DFT results

1. orthorhombic AsSe (space group Pmma): r2SCAN+rVV10 As 4s contribution to N(EF) in states per eV per As atom 0.016, As 4p contribution to N(EF) in states per eV per As atom 0.15, Se 4p contribution to N(EF) in states per eV per Se atom 0.029
2. monoclinic Pu2PaLi3Se6 (space group C2/m): r²SCAN atomic volume 24.6 Å^3/atom
3. tetragonal ZnRu2Mn (space group P4/mmm), 99Ru Mössbauer resonance: r²SCAN δ(Ru) relative to metallic Ru -0.26 mm/s, quadrupole coupling eQV_zz at the Ru site -0.11 mm/s, Ru-site Vzz -1.45 ×10²¹ V/m², electric field gradient asymmetry η at the ruthenium nucleus 0.00
4. tetragonal ZrSc2La (space group P4/mmm): r²SCAN spectral extent of optical hyperbolicity 0.00 eV, mean imaginary part of the interband dielectric function from 800 to 2500 nm 43
5. orthorhombic AgGdBaSeS2 (space group Cmcm): r2SCAN+rVV10 atomic volume 25.5 Å^3/atom
6. orthorhombic CdBiNaO4 (space group Imma): r²SCAN mean Bader charge on sodium atoms 0.89 e, mean Bader charge on bismuth atoms 2.52 e, mean Bader charge on cadmium atoms 1.30 e, mean Bader charge on oxygen atoms -1.18 e
7. orthorhombic VMnSb2O8 (space group Cmmm): r2SCAN+U atomic volume 11.2 Å^3/atom
8. Cr2B (space group I4/mcm): r²SCAN imaginary part of the dielectric constant due to interband transitions at 3 eV 22, imaginary part of the dielectric constant due to interband transitions at 5 eV 12
9. Sc4Pt2Au (space group R-3m): r²SCAN atomic volume 20.0 Å^3/atom
10. monoclinic Au2RhBa8 (space group C2/m): r2SCAN+rVV10 C46 -2.6 GPa
11. monoclinic Pt6Ni5Ti (space group C2/m): r²SCAN net magnetization 0.45 μ_B/atom
12. Ni2MnIn (space group I4/mmm): r²SCAN Drude plasma energy ħΩ_p 6.68 eV, root-mean-square Fermi velocity 7.66 ×10⁵ m/s, ρ·λ 9.44 ×10⁻¹⁶ Ω m², lowest plasma frequency ωp 6.18 eV, largest intraband plasma frequency 7.59 eV, resistivity × MFP along the best axis 6.40 ×10⁻¹⁶ Ω m²
13. monoclinic MoBa3O6 (space group P21/c): r²SCAN C46 11.4 GPa
14. monoclinic VNa3Cl6 (space group C2): r2SCAN+U+rVV10 μ_0M_s 0.098 T
15. tetragonal Ga2Pt2FeMnTi2 (space group P-4m2): r²SCAN R(450 nm) 50 %, R(550 nm) 50 %, R(633 nm) 50 %, R(650 nm) 50 %
16. tetragonal Co2Mn (space group I4/mmm): r²SCAN unscreened free-electron (Drude) plasma energy 5.39 eV, lowest principal unscreened plasma frequency 5.21 eV, lowest volume plasmon energy Ep 15.76 eV, −ε′/ε″ (633 nm) 0.12, solar absorptance of an opaque sample 40 %, T_lum (film thickness 10 nm) 24 %
17. CaLa2ThN4 (space group I4/mmm): r²SCAN unsigned quadrupole coupling constant (QCC) of La 6.85 MHz, highest La NQR frequency 1.47 MHz, Th-site Vzz -19.5 ×10²¹ V/m², electric field gradient asymmetry η at the thorium nucleus 0.00, unsigned quadrupole coupling constant (QCC) of Th 1466 MHz, highest Th NQR frequency 440 MHz
18. monoclinic Ga2MnBr8 (space group C2/m): r2SCAN+U+rVV10 pressure derivative of the band gap -197 meV/GPa, computed slope of Eg versus the natural logarithm of volume 1.98 eV, computed volume deformation potential of the minimum direct band gap 1.98 eV, d(log moment)/d(log volume) 0.01, hydrostatic bulk modulus 10.1 GPa
19. monoclinic CdBiSe2Cl (space group C2/m): r2SCAN+rVV10 ΔHf -0.78 eV/atom
20. rhombohedral Zn4Pt2Ni (space group R-3m): r²SCAN NN Pt–Zn separation 2.50 Å, NN Ni–Zn separation 2.55 Å
21. orthorhombic Al9Ga2Ca3 (space group Immm): r²SCAN Ga-site Vzz 3.77 ×10²¹ V/m², electric field gradient asymmetry η at the gallium nucleus 0.11, unsigned quadrupole coupling constant (QCC) of Ga 15.6 MHz, highest Ga NQR frequency 7.81 MHz
22. orthorhombic NiHfSi2 (space group Immm): r²SCAN unscreened free-electron (Drude) plasma energy 2.67 eV, lowest principal unscreened plasma frequency 2.47 eV, lowest volume plasmon energy Ep 19.73 eV, solar absorptance of an opaque sample 46 %, T_lum (film thickness 10 nm) 22 %, spectral extent of optical hyperbolicity 0.00 eV
23. KNp2Se6 (space group Immm): r2SCAN+rVV10 atomic volume 27.9 Å^3/atom [experiment: volume 26.72 Å³/atom (296 K, diffraction)]
24. trigonal KAsP2O8 (space group P-3): r²SCAN atomic volume 13.1 Å^3/atom